Nb₃TiS₆ (No. 193) / r2SCAN+rVV10 (remark: the magnetic order is undecided) / largest atomic magnetic moment 0.77 μB / saturation magnetic polarisation Js 0.07 T / magnitude of the spin polarization at the Fermi level 82 % / ferromagnetic stabilization energy relative to the lowest competing magnetic order 1 meV per magnetic atom
Cu₃Se₂ (No. 113) / r2SCAN (remark: the magnetic order is undecided) / largest atomic magnetic moment 0.11 μB / saturation magnetic polarisation Js 0.07 T / magnitude of the spin polarization at the Fermi level 25 % / ferromagnetic stabilization energy relative to the lowest competing magnetic order 2 meV per magnetic atom
GaNi₆Ge (No. 225) / r2SCAN / largest atomic magnetic moment 0.26 μB / saturation magnetic polarisation Js 0.17 T / magnitude of the spin polarization at the Fermi level 70 % / ferromagnetic stabilization energy relative to the lowest competing magnetic order 10 meV per magnetic atom
FeGe₁₆Si₆O₄₈P (No. 1) / r2SCAN (remark: the magnetic order is undecided) / largest atomic magnetic moment 3.74 μB
Hg₂MnHf₂ (No. 139) / r2SCAN / largest atomic magnetic moment 2.57 μB / saturation magnetic polarisation Js 0.00 T / magnitude of the spin polarization at the Fermi level 0.00 %
V₂Cr₂AlLiO₈ (No. 44) / r2SCAN+U / largest atomic magnetic moment 2.37 μB / saturation magnetic polarisation Js 0.17 T / ferromagnetic stabilization energy relative to the lowest competing magnetic order -60 meV per magnetic atom
FeTiSi (No. 62) / r2SCAN / largest atomic magnetic moment 2.21 μB / saturation magnetic polarisation Js 0.58 T / magnitude of the spin polarization at the Fermi level 48 % / ferromagnetic stabilization energy relative to the lowest competing magnetic order 24 meV per magnetic atom
Rh2MnSb (I4/mmm) / r2SCAN / largest atomic magnetic moment 3.97 μB / saturation magnetic polarisation Js 0.85 T / magnitude of the spin polarization at the Fermi level 5 % / ferromagnetic stabilization energy relative to the lowest competing magnetic order 16 meV per magnetic atom
Gd₆O(CO₃)₆(OH)₄ (No. 143) / r2SCAN (remark: the magnetic order is undecided) / largest atomic magnetic moment 6.90 μB / saturation magnetic polarisation Js 0.00 T / ferromagnetic stabilization energy relative to the lowest competing magnetic order 0.0 meV per magnetic atom
FeReW₂B₃ (No. 63) / r2SCAN (remark: the magnetic order is undecided) / largest atomic magnetic moment 1.42 μB / saturation magnetic polarisation Js 0.21 T / magnitude of the spin polarization at the Fermi level 11 % / ferromagnetic stabilization energy relative to the lowest competing magnetic order 4 meV per magnetic atom
Li2NbF6 (P-31m) / r2SCAN (remark: the magnetic order is undecided) / largest atomic magnetic moment 0.50 μB / saturation magnetic polarisation Js 0.12 T / ferromagnetic stabilization energy relative to the lowest competing magnetic order 0.0 meV per magnetic atom
Ga2Cr11S16 (C2/m) / r2SCAN (remark: the magnetic order is undecided) / largest atomic magnetic moment 3.21 μB / saturation magnetic polarisation Js 0.00 T / magnitude of the spin polarization at the Fermi level 0.00 % / ferromagnetic stabilization energy relative to the lowest competing magnetic order -1 meV per magnetic atom
Ni₃TeO₆ (No. 206) / r2SCAN / largest atomic magnetic moment 1.63 μB / saturation magnetic polarisation Js 0.00 T / ferromagnetic stabilization energy relative to the lowest competing magnetic order -8 meV per magnetic atom [expt.: Ni3TeO6 (R3): ordered moment = 2.03 μB (for Ni, neutron powder diffraction)]
Mo₂NiO₇ (No. 2) / r2SCAN+U+rVV10 / largest atomic magnetic moment 1.68 μB / saturation magnetic polarisation Js 0.00 T / ferromagnetic stabilization energy relative to the lowest competing magnetic order -2 meV per magnetic atom
MoSn₇Cd₈Cu₁₆Te₂₄Se₈ (No. 8) / r2SCAN+rVV10 (remark: the magnetic order is undecided) / largest atomic magnetic moment 1.38 μB / saturation magnetic polarisation Js 0.01 T / ferromagnetic stabilization energy relative to the lowest competing magnetic order 0.0 meV per magnetic atom
CoF₂ (No. 225) / r2SCAN+U / largest atomic magnetic moment 2.71 μB / saturation magnetic polarisation Js 0.00 T / ferromagnetic stabilization energy relative to the lowest competing magnetic order -10 meV per magnetic atom [expt.: CoF2 (rutile, P42/mnm): ordered moment = 2.57 μB (powder, for Co, neutron diffraction)]